Calculated properties

According to HSE, polar orthorhombic (Pca21) Hf0.5Zr0.5O2 with Tb on 12.5% of the cation sites and compensating vacancies on 3.12% of the O sites (stress-free, one quasi-random Hf14Zr14Tb4O62 cell) (remark: not checked against measurements) has an a of 5.273 angstrom, a cell length b of 5.091 angstrom and a cell parameter c of 5.140 angstrom.
In experiments on SrZnSb2 (Pnma), a = 23.05, b = 4.37, c = 4.46 Å (diffraction, on the paper's own axes). According to r²SCAN, orthorhombic strontium zinc antimonide SrZnSb₂ (Pnma) (b < c < a) (remark: without dispersion, so weakly bound layers or chains may lie too far apart) has a lattice constant a of 23.066 angstrom, a unit cell dimension b of 4.399 angstrom and a cell parameter along the c axis of 4.443 angstrom.
At the r²SCAN level, Y-doped wurtzite Al₀.₆₇Sc₀.₃₃N with Y on 2.08% of cation sites (zero external stress, random alloy modelled by one Al₃₁Sc₁₆YN₄₈ SQS) (remark: not checked against measurements) shows an a of 3.279 angstrom and a cell parameter c of 5.020 angstrom.
At the HSE level, polar orthorhombic (Pca2_1) HfO₂, Al on 12.5% of cation sites, Si on 6.25% of cation sites, compensating O vacancies on 3.12% of O sites (zero external stress, random alloy modelled by one Hf₂₆Al₄Si₂O₆₂ SQS) (remark: not checked against measurements; the polar phase is strongly distorted) shows an a of 5.253 angstrom, a cell length b of 4.991 angstrom and a cell parameter c of 5.026 angstrom.
According to LDA, polar orthorhombic (Pca21) ZrO2 with Sr on 3.12% of the cation sites and compensating vacancies on 1.56% of the O sites ((111) film at 0% biaxial strain, one quasi-random Zr31SrO63 cell) (remark: not checked against measurements) has an a of 5.222 angstrom, a cell length b of 5.022 angstrom and a cell parameter c of 5.053 angstrom.
According to GGA-PBEsol, Zn+Mo co-substituted AlN in the zinc blende structure (cation site fractions: Zn 6.25%, Mo 2.08%) (zero external stress, random alloy modelled by one Al₄₄Zn₃MoN₄₈ SQS) (remark: not checked against measurements) has an a of 4.396 angstrom.
At the GGA-PBEsol level, wurtzite AlN with O on 6.25% of the anion sites and compensating vacancies on 2.08% of the cation sites ((0001) film at +3% biaxial strain, Al47N45O3 cell) (remark: not checked against measurements) shows an a of 3.207 angstrom and a cell parameter c of 4.868 angstrom.
According to r2SCAN+rVV10, rock salt GaN with In on 25% of the cation sites (stress-free, one quasi-random Ga36In12N48 cell) (remark: not checked against measurements) has an a of 4.369 angstrom.
At the r²SCAN level, Li-B co-doped wurtzite ZnO with 8.33% Li and 8.33% B on the cation sites (zero external stress, random alloy modelled by one Zn₄₀Li₄B₄O₄₈ SQS) (remark: not checked against measurements) shows an a of 3.203 angstrom and a cell parameter c of 5.105 angstrom.
According to LDA, perovskite (SrTiO₃)_4 containing 1 substitutional Zr at Ti positions ((001) epitaxial film at a biaxial misfit strain of +3%, P1 phase, pseudocubic axes chosen so that a ≤ b) (remark: not checked against measurements; for one orientation of the dopants) has a lattice constant a of 4.025 angstrom, a unit-cell dimension b of 4.025 angstrom, a unit-cell edge length c of 3.820 angstrom, a V/Z of 61.90 Å^3, a mean interoctahedral B–X–B bond angle of 163.1 deg and a maximum deviation of the cell angles from 90° of 0.1 deg.
At the LDA level, perovskite SrTiO3 with 3 Ba for Sr in 4 formula units (lowest arrangement found, (001) film at -1% biaxial strain, space group P4mm, pseudocubic axes a ≤ b) (remark: not checked against measurements; functionals give different space groups; for one orientation of the dopants) shows a lattice constant a of 3.885 angstrom, a unit-cell dimension b of 3.885 angstrom, a unit-cell edge length c of 3.973 angstrom, a V/Z of 59.97 Å^3 and a mean interoctahedral B–X–B bond angle of 175.6 deg.
In experiments on Re3N (P-6m2), a = 2.811, c = 7.154 Å. At the RPBE level, hexagonal rhenium nitride Re₃N (P6̄m2) shows a lattice constant a of 2.839 angstrom and a cell parameter along the c axis of 7.193 angstrom.
At the r2SCAN+rVV10 level, polar orthorhombic (Pca21) Hf₀.₅Zr₀.₅O₂ with Sc on 6.25% of the cation sites and compensating vacancies on 1.56% of the O sites ((111) thin film under +2% biaxial strain, one quasirandom Hf₁₅Zr₁₅Sc₂O₆₃ supercell) (remark: not checked against measurements) shows an a of 5.284 angstrom, a cell length b of 5.077 angstrom and a cell parameter c of 5.112 angstrom.
At the GGA-PBEsol level, a (100) superlattice of rutile TiO2 and SnO2 (2 and 2 cation planes in turn, stress-free, space group Pc, the ideal rutile cell's axes) (remark: not checked against measurements) shows a lattice constant a of 4.693 angstrom, a unit-cell dimension b of 4.685 angstrom, a unit-cell edge length c of 3.090 angstrom, a V/Z of 33.97 Å^3 and a maximum deviation of the cell angles from 90° of 0.1 deg.
According to LDA, layered hexagonal (held flat) GaN with Ca on 8.33% of the cation sites and Hf on 8.33% of the cation sites (stress-free, one quasi-random Ga40Ca4Hf4N48 cell) (remark: not checked against measurements) has an a of 3.376 angstrom and a cell parameter c of 4.618 angstrom.
At the r²SCAN level, wurtzite AlN with Sb on 16.7% of the cation sites (stress-free, one quasi-random Al40Sb8N48 cell) (remark: not checked against measurements) shows an a of 3.192 angstrom and a cell parameter c of 5.139 angstrom.
According to r²SCAN, wurtzite Al0.83Sc0.17N with Ga on 33.3% of the cation sites (stress-free, one quasi-random Al24Ga16Sc8N48 cell) has an a of 3.203 angstrom and a cell parameter c of 5.101 angstrom.
According to LDA, B-doped wurtzite Al₀.₆₇Sc₀.₃₃N with B on 16.7% of cation sites ((0001) thin film under +2% biaxial strain, one quasirandom Al₂₄Sc₁₆B₈N₄₈ supercell) (remark: not checked against measurements) has an a of 3.263 angstrom and a cell parameter c of 4.656 angstrom.
According to r²SCAN, polar orthorhombic (Pca21) ZrO₂ with Mg on 3.12% of the cation sites and compensating vacancies on 1.56% of the O sites ((111) thin film under -3% biaxial strain, one quasirandom Zr₃₁MgO₆₃ supercell) (remark: not checked against measurements) has an a of 5.209 angstrom, a cell length b of 5.029 angstrom and a cell parameter c of 5.062 angstrom.
At the r2SCAN+rVV10 level, the 12-formula-unit anatase TiO₂ cell containing 2 B_Ti and 1 oxygen vacancy (V_O) (lowest-energy config. found, stress σ = 0, s.g. P1, ideal anatase axes a ≤ b) (remark: not checked against measurements) shows a lattice constant a of 3.779 angstrom, a unit-cell dimension b of 3.795 angstrom, a unit-cell edge length c of 9.544 angstrom, a V/Z of 34.20 Å^3 and a maximum deviation of the cell angles from 90° of 1.5 deg.
At the HSE level, wurtzite GaN with Dy on 4.17% of the cation sites (stress-free, one quasi-random Ga46Dy2N48 cell) (remark: not checked against measurements) shows an a of 3.211 angstrom and a cell parameter c of 5.204 angstrom.
At the GGA-PBEsol level, a (001) superlattice of anatase TiO2 and SiO2 (1 and 1 cation planes in turn, stress-free, space group I-4m2, the ideal anatase cell's axes a ≤ b) (remark: not checked against measurements) shows a lattice constant a of 3.596 angstrom, a unit-cell dimension b of 3.596 angstrom, a unit-cell edge length c of 9.320 angstrom and a V/Z of 30.13 Å^3.
According to r²SCAN, B1-phase AlN with Zn occupying 16.7% and Si occupying 16.7% of cation sites (zero external stress, random alloy modelled by one Al₃₂Zn₈Si₈N₄₈ SQS) (remark: not checked against measurements) has an a of 4.062 angstrom.
At the GGA-PBEsol level, rocksalt MgO with 4 Mg replaced by Be in a supercell of 16 formula units (1 SQS cell, (111) film, biax. strain +2%, sp. gr. P1, apc ≤ bpc ≤ cpc) (remark: not checked against measurements; for one orientation of the dopants) shows a lattice constant a of 4.210 angstrom, a unit-cell dimension b of 4.221 angstrom, a unit-cell edge length c of 4.241 angstrom, a V/Z of 18.81 Å^3 and a maximum deviation of the cell angles from 90° of 2.5 deg.